First-principles data

Formula, Space group, Case, Theory, Remark, Result, experiment
monoclinic Ba4Cd2AsP3, Cm, -, r²SCAN, -, mixing energy relative to Ba2CdAs2 and Ba2CdP2 in the Ibam structure 1.328 meV per atom, -
(100) tetragonal In5PAs4 surface, I4/mmm, 6.0-Å-thick slab, HSE06, -, E_vac − EF 4.69 eV, -
tetragonal Sr3BeN2O, P4/mmm, "neutral missing beryllium atom (VBe), 28-atom cell, μi = μi(pure element)", PBEsol, -, ΔEf 4.81 eV, -
monoclinic Sb4SSeTe4, Cm, "two-dimensional crystal, layer number N = 1", LAK, -, calculated minimum direct band gap 0.963 eV, -
(110) tetragonal intermetallic SrSc4Zn5 surface, P4/mmm, 9.6-Å-thick slab, r2SCAN+SOC, -, calculated band-gap energy 0.00 eV, -
tetragonal AgIn2PSe2, I-4m2, -, PBEsol, without LO-TO splitting, maximum zone-center phonon frequency (no LO-TO splitting) 306 cm⁻¹, -
monoclinic Cd4ZnSe2S2Te, C2, -, SevenNet-0 (machine-learned potential), -, Voigt–Reuss–Hill shear modulus 13.82 GPa; Hill-averaged Young's modulus 37.70 GPa; highest Γ-point phonon frequency of the simulation cell 250.3 cm⁻¹; mixing energy relative to Cd4ZnS4Te and Cd4ZnSe4Te in the Imm2 structure 1.993 meV per atom; polycrystalline Poisson's ratio ν (Hill average) 0.364; polycrystalline P-wave velocity 3.557 km/s, -
CrAs2, Pnn2, "neutral Cu interstitial, 36-atom cell", r²SCAN, -, calculated gap between the highest occupied and lowest unoccupied levels 0.000 eV, -
LaNiO3, C2/c, -, PBEsol, -, average volume per atom 10.9 Å³ per atom, LaNiO3 (R-3c): volume = 11.30 Å³/atom (diffraction)
CdHg4Te5, Imm2, -, SevenNet-l3i5+D3(BJ) (machine-learned potential), -, E_f -0.16 eV per atom, -
WSi2C3, -, "slab cut parallel to the (010) plane, ≈14-Å-thick layer, indices in the ordered crystal's lattice basis", PBEsol, -, density of states within about 0.2 eV of the Fermi energy 0.322 states/eV per atom, -
(100) orthorhombic intermetallic HfAu4Ga surface, Cmmm, 9.8-Å-thick slab, HSE12s, -, E_vac − EF 4.92 eV, -
tetragonal zirconium platinum silicide (ZrPt7Si2), I4/mmm, "(100)-oriented surface, 4.0-Å-thick slab", optPBE-vdW, -, density of states within about 0.2 eV of the Fermi energy 0.668 states/eV per atom, -
(010) monoclinic In2Ga2P3As surface, Cm, 8.1-Å-thick slab, HSE06, -, mean distance to the closest neighbouring atom 2.399 Å; slab thickness between the outermost nuclei 6.654 Å; shortest interatomic distance 2.303 Å, -
A15 V3Au, -, "palladium atom occupying a gold lattice site (Pd_Au), 1 of 8 replaced", MS-PBEl, -, density of states within about 0.4 eV of the Fermi energy 1.131 states/eV per atom; spin polarization ratio near the Fermi energy 19.15 %; total spin magnetic moment of the cell 14.25 μ_B; maximum spin magnetic moment on a single atom 0.572 μ_B, -
(001) monoclinic intermetallic Fe2Pd5 surface, C2/c, 3.5-Å-thick slab, PBEsol, -, E_vac − EF 4.51 eV, -
cubic titanium orthosilicate (TiSiO4), F-43m, "neutral titanium antisite on the silicon site (TiSi), 24-atom simulation cell", HSE06, -, calculated maximum gap around the Fermi energy 5.635 eV; calculated gap between the highest occupied and lowest unoccupied levels 5.635 eV, -
orthorhombic chromium nitride (Cr4N), Fdd2, "(010)-oriented surface, 4.6-Å-thick slab", EV93, doubtful, E_vac − EF 3.17 eV, -
Ni3Ti-type TiPt3, -, "lithium atom occupying a platinum lattice site (LiPt) (site 2 of 2), 1 of 24 replaced", r²SCAN, -, lattice parameter along the a axis 5.539 Å; unit cell dimension c 9.038 Å; volume change per atom -0.546 %, -
orthorhombic La5PAs4, Immm, -, PBEsol, -, Debye temperature from elastic wave velocities 289.1 K, -
cubic copper(I) tetracyanoborate (CuBC4N4), P-43m, "chlorine atom occupying a carbon lattice site (ClC), 1 of 16 replaced", PBEsol, -, total spin magnetic moment of the cell 1 μ_B; maximum spin magnetic moment on a single atom 0.495 μ_B, -
hexagonal zirconium gold tin carbide (Zr4AuSnC2), P-6m2, "palladium atom occupying a gold lattice site (PdAu), 1 of 4 replaced", r²SCAN, -, density of states within about 0.4 eV of the Fermi energy 0.496 states/eV per atom, -
Ba4Ga3Ge, Pmm2, "neutral Ba vacancy (next to 8 Ba, 3 Ga and 4 Ge), 32-atom cell", r²SCAN, -, average outward displacement of the defect's nearest neighbors -0.032 Å; maximum host-atom displacement Δr_max 0.353 Å, -
rhombohedral titanium molybdenum carbide (Ti5Mo2C7), R-3m, "vanadium atom occupying a titanium lattice site (site 1 of 3), with 6.67% vanadium", HSE06, doubtful: the cell isn't fully relaxed, density of states within about 0.4 eV of the Fermi energy 0.191 states/eV per atom, -